Calculated properties

Task: estimate the LDA result for Ta2Mo2SeTe7 in P3m1.
Answer: calculated band-gap energy 0.00 eV

Task: estimate the PBEsol result for ScTaO4 in I-4m2 (on the lattice of YTaO4).
Answer: calculated band-gap energy 2.57 eV

Task: estimate the HSEsol result for Al2SbBi in R3m.
Answer: calculated band-gap energy 1.04 eV

When Cd (P63/mmc) is measured, the band gap is 0 eV (a metal, no gap).
Q: What does revPBE give for hcp Cd in P63/mmc?
A: The calculated band-gap energy is 0.00 eV.

Task: estimate the HSE06 result for a free-standing 2D crystal of GeBi2SeTe3.
Answer: calculated band-gap energy 0.45 eV

Task: estimate the HSE06@PBE result for HfZrGeSiO8 in I-4 ((001)-plane biaxial strain: -0.8%).
Answer: calculated band-gap energy 6.20 eV

Task: estimate the PBE result for W3Mn in Pm-3n (remark: doubtful).
Answer: calculated band-gap energy 0.00 eV

Q: What does B3LYP give for Sn2Pb2Se3Te in P4/mmm?
A: The calculated band-gap energy is 0.00 eV.

Task: estimate the PBEsol result for In2AlN3 in Cm.
Answer: calculated band-gap energy 0.54 eV

As measured, MgZnO2 (alloy, P63mc) has a band gap of 4.5 eV (film).
Task: estimate the rSCAN result for MgZnO2 in P3m1 (-0.8% uniaxial strain parallel to [0001]).
Answer: calculated band-gap energy 2.06 eV

Q: What does HSE06@PBE give for a free-standing 2D crystal of Bi2Se2Te?
A: The calculated band-gap energy is 1.34 eV.

Task: estimate the PBEsol result for AuCu5Sn6 in P-3m1 (+1.5% uniaxial strain along [0001], other dimensions held).
Answer: calculated band-gap energy 0.00 eV

Task: estimate the PBE result for GeSi3 in P3m1 (-2.4% biaxial strain in the (0001) plane) (remark: doubtful: the gap is so narrow that the bands may be crossed or inverted).
Answer: calculated band-gap energy 0.04 eV

Measurements on GaN (F-43m) find a band gap of 3.23 eV (cubic, 300 K).
Q: What does HSE06 give for zinc-blende GaN?
A: The calculated band-gap energy is 3.05 eV.

As measured, unstrained PbCl2 (orthorhombic, Pnma) has a band gap of 4.86 eV (5 K, from n=1 and n=2 excitons, assumed hydrogenic, exciton series).
Task: estimate the PBEsol result for cotunnite (PbCl2) in Pnma (+1.6% strain along the [100] axis, no transverse cell relaxation).
Answer: calculated band-gap energy 3.75 eV

Q: What does HSE06@PBE give for SnSiO4 in Cmmm (+0.8% biaxial strain in the (100) plane)?
A: The calculated band-gap energy is 3.52 eV.